GGA-PBEsol predicts that Fe6GaGe (No. 123) has a resistivity at 300 K (a) of 17 μΩ cm and a resistivity at 300 K (c) of 19 μΩ cm.
Experiment gives Ru (hcp, P63/mmc) a resistivity of 5.82 μΩ cm (along c, 300 K). Experiment gives Ru (hexagonal, P63/mmc) a resistivity of 7.3 μΩ cm (single crystal, in the basal plane, 298 K). r2SCAN meta-GGA predicts that Ru (No. 194) has a resistivity at 300 K (a) of 14 μΩ cm and a resistivity at 300 K (c) of 16 μΩ cm.